PBEsol predicts that tetragonal AgBr<sub>6</sub>Cs<sub>2</sub>Y (P4/mmm, #123) (67% unlike-species pairs, P4/mmm ordering) has an energy per atom referenced to the Fm-3m atomic arrangement of 24.69 meV/atom.
SevenNet-0 (machine-learned potential) predicts that HfRhSi (P-62m) has an elastic stiffness c44 of 59.05 GPa, a polycrystalline Poisson's ratio ν (Hill average) of 0.389, a longitudinal sound speed in the polycrystalline material of 4.703 km s⁻¹, a transverse acoustic velocity v<sub>T</sub> in polycrystalline form of 2.005 km s⁻¹ and a Debye temperature Θ<sub>D</sub> from the average sound velocity of 268.4 K.
r2SCAN gives orthorhombic O<sub>9</sub>Pb<sub>3</sub>Ti<sub>2</sub>Zr (Pmm2, #25) (remark: doubtful) a cell parameter along the c axis of 4.321 angstrom and a shortest O–X distance (X in the first shell) of 1.761 angstrom.
HSE06@PBE gives monoclinic GeN<sub>2</sub>OSi (P2<sub>1</sub>, #4) ((100) biaxial strain, ε<sub>∥</sub> = +2%, ε<sub>⊥</sub> = 0) a theoretical smallest valence-to-conduction band gap at the same k-point of 5.013 eV.
PBEsol+U predicts that trigonal AsLaO<sub>6</sub>Ti (P312, #149) (remark: doubtful) has a hole conductivity effective mass (directional harmonic mean) of 3.443 m_e.
PBEsol gives tetragonal Al<sub>3</sub>LaPt (I4mm, #107) a frequency of the lowest Γ-point optical mode (negative values denote imaginary frequencies) of 74.95 1/cm.
r2SCAN gives TaNb4N5 (Cm) (-3% biaxial strain in the (001) plane) a density of electronic states g(E) within roughly 0.2 eV on either side of the Fermi level of 0.076 states/eV per atom, a strain energy E<sub>s</sub> of 47.78 meV/atom and an average in-plane normal stress (+ tensile, − compressive) of -24.50 GPa.
GW (G0W0 from PBE) predicts that trigonal AlGa<sub>2</sub>P<sub>3</sub> (P3m1, #156) (uniaxial strain ∥ [0001]: -1%) has a theoretical electronic band gap of 2.1 eV.
optB88-vdW predicts that wurtzite mercury(II) telluride (wurtzite input cell) has a G<sub>H</sub> of 9.65 GPa, a VRH-averaged elastic modulus E of 26.99 GPa, an elastic stiffness c33 of 72.35 GPa, an elastic stiffness c44 of 8.28 GPa, a transverse acoustic velocity v<sub>T</sub> in polycrystalline form of 1.138 km s⁻¹ and a Debye temperature Θ<sub>D</sub> from the average sound velocity of 115.5 K. In the lab, HgTe (F-43m) shows a shear modulus of 14.7 GPa and a Young's modulus of 39.4 GPa (290 K, Hill average from single-crystal stiffnesses). In the lab, HgTe (zincblende, F-43m) shows a Debye temperature of 148 K (calorimetric, low-temperature limit).
PET-OMat-S (machine-learned potential) gives cubic Co<sub>4</sub>InLiSe<sub>8</sub> (F-43m, #216) a G<sub>H</sub> of 16.10 GPa, a VRH-averaged elastic modulus E of 44.69 GPa, an elastic stiffness c11 of 78.96 GPa, an elastic stiffness c12 of 60.48 GPa, an elastic stiffness c44 of 23.35 GPa and a polycrystalline Poisson's ratio ν (Hill average) of 0.388.
PBEsol gives palmierite-type strontium orthovanadate (+2.4% [0001] uniaxial strain, lateral dimensions fixed) a strain energy E<sub>s</sub> of 4.571 meV/atom and a tension-positive uniaxial stress of 4.565 GPa.
PBE gives tetragonal BaMnSb<sub>2</sub> (I4/mmm, #139) (+5.4% shear deformation between [110] and [001]) (remark: not the ground state) an average nearest-neighbor distance of 3.040 angstrom, a shortest Sb–X distance (X in the first shell) of 2.726 angstrom and a longest center-to-vertex distance in the Sb coordination polyhedron of 3.175 angstrom.